Simulation summary

formula  symmetry  system  measured  theory  remark  mean atomic volume [Å³/atom]
Y5InN6  P2/m, #10  +1.6% (010) biaxial strain  -  r2SCAN+D3(BJ)  -  14.5
MgMoN2  P6_3/mmc, #194  -  volume 9.68 Å³/atom (298 K, diffraction)  rev-vdW-DF2  -  9.7
Cd2HgAsI3  Pm, #6  -  -  BEEF-vdW  -  42.0
CaAuZn2Sn  I4mm, #107  -  -  MACE-MPA-0 (machine-learned potential)  -  22.0
Sr2AgGa  Fm-3m, #225  -  -  r2SCAN-L  -  29.5
Cu2Ga2Ge  P-3m1, #164  -  -  GGA-PBEsol  -  15.4
SrMg3S4  P4/mmm, #123  -  -  PET-OMat-S (machine-learned potential)  -  20.8
Rb2LiIrCl6  I4/m, #87  -  -  HSE12s  doubtful  24.5
Sr2PdPtP2  Pc  -  -  GGA-PBEsol  -  21.0
MgCdZnO3  P3m1, #156  -1.5% (0001) biaxial strain  -  PBEsol+U  -  13.0
BaSrCa2Zn  P4/mmm, #123  -  -  GGA-PBEsol  -  42.6
Ba5Sb2OSe  P4/mmm  -  -  r²SCAN  -  37.4